When Mg2ZnO3 in P3m1 (-2.4% biaxial strain in the (0001) plane) is calculated with DFT-r2SCAN, the cell length a is 3.189 angstrom, the unit-cell edge length c is 15.71 angstrom, the ρ is 3.888 g/cm3, the average nearest-neighbor distance is 1.952 angstrom, the distance from zinc to the closest atom in its first coordination shell is 1.966 angstrom and the longest Zn–neighbour distance in the first coordination sphere is 1.976 angstrom. When Au2 Ge1 La2 Pb1 in P3m1 is calculated with PET-MAD-S 1.6 (machine-learned potential), the elastic constant C<sub>44</sub> is 34.80 GPa, the Hill-averaged Poisson ratio is 0.333, the polycrystalline longitudinal sound velocity is 3.136 km s⁻¹, the v<sub>t</sub> (polycrystal) is 1.569 km s⁻¹ and the Debye temperature derived from elastic moduli is 177.4 K. When Mo1 N2 W1 in Pmc2<sub>1</sub> (-2.4% biaxial strain parallel to (010)) is calculated with DFT-PBEsol, the longest W–neighbour distance in the first coordination sphere is 2.166 angstrom and the out-of-plane strain ε<sub>⊥</sub> for the (010) orientation is 2.346 %. When Al4 As1 P2 Sb1 in Cm (-3% uniaxial deformation along [010]) is calculated with DFT-PBE, the hole conductivity effective mass (directional harmonic mean) is 0.253 m_e, the ΔE vs. the undeformed cell is 7.375 meV atom⁻¹ and the uniaxial normal stress (compression negative) is -3.347 GPa. We ran DFT-PBEsol on La1 Mg5 Y4 in P4/mmm and found that its electronic density of states near the Fermi level (within about 0.2 eV) is 1.224 states/eV per atom. When Cl8 Hf1 Ti1 in P2 (+3% uniaxial deformation along [001]) is calculated with PBE+D3(BJ), the cell length a is 6.080 angstrom, the lattice parameter b is 7.288 angstrom, the unit-cell edge length c is 6.420 angstrom, the ρ is 3.164 g/cm3, the average nearest-neighbor distance is 2.322 angstrom and the distance from chlorine to the closest atom in its first coordination shell is 2.182 angstrom. When C1 Hf2 N3 Ti6 in C2/m is calculated with DFT-PBEsol, the ΔH<sub>f</sub> is -1.26 eV/atom. When In1 Na1 O1 in P4/mmm is calculated with SevenNet-0 (machine-learned potential), the elastic constant C<sub>44</sub> is 21.31 GPa, the Hill-averaged Poisson ratio is 0.250, the polycrystalline longitudinal sound velocity is 3.981 km s⁻¹, the v<sub>t</sub> (polycrystal) is 2.299 km s⁻¹ and the Debye temperature derived from elastic moduli is 293.4 K. When N1 Nb1 in Fm-3m is calculated with vdW-DF-cx, the V/N is 10.6 A^3/atom. Measurements on it find a volume of 10.52 Å³/atom (diffraction). We ran DFT-PBEsol on Al1 In1 O3 in R3c and found that its hole conductivity effective mass (directional harmonic mean) is 2.684 m_e. We ran DFT-PBEsol on HfZr5N6 in P-6m2 (+3.6% biaxial strain in the (10-10) plane) and found that its V/N is 12.3 A^3/atom. We ran PET-OMat-S (machine-learned potential) on Al1 Bi2 Sc1 in R3m and found that its ΔH<sub>f</sub> is 0.00 eV/atom. When Co1 Ni1 W2 in Pmmm is calculated with DFT-PBE, the longest Co–neighbour distance in the first coordination sphere is 2.670 angstrom. When Co1 Mn1 in Cmmm (pressurized to 6 GPa) is calculated with DFT-PBEsol, the V/N is 10.5 A^3/atom. We ran DFT-PBEsol on Li2 Nb1 O6 Ta1 in R3 and found that its hole conductivity effective mass (directional harmonic mean) is 2.048 m_e. We ran MS2 on 2H-SiGe and found that its ΔH<sub>f</sub> is 0.06 eV/atom. We ran WC on an ultrathin sheet of Pb1 Se2 Sn1 Te1 (remark: doubtful) and found that its vacuum work function is 5.13 eV. When Se4 V1 W1 in P-6m2 (at the lattice parameters of TaWSe<sub>4</sub>) is calculated with DFT (LDA), the electronic density of states near the Fermi level (within about 0.2 eV) is 0.395 states/eV per atom, the spin polarization ratio near the Fermi energy is -25.72 % and the maximum local spin moment is 0.699 Bohr magnetons. We ran DFT-PBE on In2 N1 P1 in P3m1 and found that its ρ is 5.431 g/cm3, its average nearest-neighbor distance is 2.296 angstrom, its cell length a is 3.878 angstrom, its unit-cell edge length c is 6.447 angstrom and its mean first-shell distance at the In site is 2.285 angstrom. When Al3 As1 P2 in C222 (+1.6% biaxial strain parallel to (001)) is calculated with PET-OMat-S (machine-learned potential), the V/N is 22.1 A^3/atom. We ran r²SCAN+D3(BJ) on I2 P2 Si1 Ti1 in Pm (pressurized to 0.5 GPa) and found that its V/N is 25.6 A^3/atom. We ran DFT-PBE on Al8 La1 Mn4 in I4/mmm and found that its V/N is 15.7 A^3/atom. When cubic BaTiO<sub>3</sub> in Pm-3m (+1.2% biaxial strain parallel to (001)) is calculated with SCAN, the ΔE vs. the undeformed cell is 3.812 meV atom⁻¹ and the average of the two in-plane principal stresses (tension taken as positive) is 4.037 GPa. When Al2 Ca1 O6 Zr1 in R32 is calculated with MACE-MPA-0+D3(BJ) (machine-learned potential) (remark: without LO-TO splitting), the highest-frequency Γ mode without LO–TO splitting is 792 1/cm.